formula, symmetry, system, method, remark, result, lab value
FeNi7, P-6m2, -, PET-OMat-S (machine-learned potential), -, Voigt–Reuss–Hill shear modulus 84.09 GPa; VRH-averaged elastic modulus E 218.8 GPa; elastic stiffness constant C11 313.7 GPa; elastic stiffness constant C12 132.0 GPa; elastic stiffness constant C13 104.1 GPa; elastic stiffness constant C33 343.9 GPa, -
Li₃NiO₂, #136, -, HSE06 hybrid DFT, -, net magnetic moment μ 0.17 μ_B/atom, -
NiPtBi₂O₈, #10, -, optPBE-vdW, doubtful: it includes the strain energy of another functional's geometry, formation energy per atom -0.88 eV atom⁻¹, -
HfSnS₄, #164, -, HSE06+D3(BJ), -, calculated minimum direct band gap 2.516 eV, -
CsMg₄SbAs₂, #123, -, DFT-LDA, -, calculated minimum direct band gap 0.818 eV, -
AuSi, #194, -, r2SCAN+SOC, -, density of electronic states g(E) within roughly 0.2 eV on either side of the Fermi level 0.367 states/eV per atom; average electron speed at the Fermi level 8.529 10⁵ m/s, -
Ta₂Co, #140, under biaxial strain of +2% in the (110) plane, PET-MAD-S 1.6 (machine-learned potential), -, E(ε) − E(0) 11.24 meV/atom; mean in-plane stress (negative in compression) 5.713 GPa, -
ordered AlP₀.₄As₀.₄Sb₀.₂, #160, -, r2SCAN meta-GGA, -, average volume per atom 23.1 A^3/atom, -
strontium pyroniobate (Sr₂Nb₂O₇), #12, -, HSE06 hybrid DFT, -, calculated band gap 5.59 eV, "Sr2Nb2O7 (layered perovskite, Cmc21): band gap 4.0 eV"
CaZnAs, #12, -, r2SCAN meta-GGA, -, isotropic aggregate VS 2.560 km s⁻¹; ΘD (elastic) 300.2 K, -
TiPt₂Se₆, #12, -, DFT-LDA, -, calculated minimum direct band gap 0.226 eV, -
C₆H₁₂S₂, #2, -, PET-OMAD-S+D3(BJ) (machine-learned potential), -, average volume per atom 9.4 A^3/atom, -
LaRu12B6, R-3m, -, HSE06 hybrid DFT, -, formation energy per atom -0.31 eV atom⁻¹, -
LuNiPb, #186, at 8 GPa, DFT (PBEsol), -, density of electronic states g(E) within roughly 0.2 eV on either side of the Fermi level 0.614 states/eV per atom, -
Ba2Pd2SeS3, Ima2, -, DFT (PBEsol), -, average volume per atom 25.4 A^3/atom, -
WS2, P-6m2, -, HSEsol, -, calculated band gap 1.95 eV, "WS2 (P-6m2): optical gap 2.0 eV (film, 1 layer, photoluminescence)"